rhombohedral CsNaO8I2 (space group R-3m); DFT (PBEsol); frequency of the lowest Γ-point optical mode (negative values denote imaginary frequencies) 41.15 cm-1; average ε∞ 2.791; static refractive index n(0) averaged over directions 1.671; extraordinary minus ordinary refractive index -0.024
cubic In3Bi (space group Fm-3m); DFT (PBE) (remark: without LO-TO splitting); top zone-centre optical mode 74 cm-1
hexagonal MoRu (space group P-6m2); DFT (r2SCAN); electronic density of states near the Fermi level (within about 0.2 eV) 0.850 states/eV per atom; average electron speed at the Fermi level 5.280 10⁵ m/s
monoclinic LiNbO3 (space group C2/m), -0.5% uniaxial strain along [010]; DFT (PBEsol); calculated band-gap energy 3.7 eV [expt.: unstrained LiNbO3 (trigonal, R3c): band gap = 4.2 eV (single crystal)]
InGaPAs (space group Pm), +3% biaxial strain in the (100) plane; HSE06@PBE (remark: doubtful: the gap is so narrow that the bands may be crossed or inverted); calculated minimum direct energy gap 0.131 eV
wurtzite InSb (space group P63mc), +0.8% uniaxial strain along [1-100]; DFT (PBE); volume 36 Å3/atom [expt.: unstrained InSb (F-43m): volume = 34.12 Å³/atom (diffraction)]
cubic CdF2, on the lattice of CaF2; GW (G0W0@PBE); calculated band-gap energy 5.1 eV [expt.: unstrained CdF2 (Fm-3m): optical gap = 8.0 eV (reflection spectroscopy)]
rhombohedral NaSbTe2 (space group R-3m), +1.2% uniaxial strain along [0001]; DFT (PBEsol); frequency of the lowest Γ-point optical mode (negative values denote imaginary frequencies) 83.81 cm-1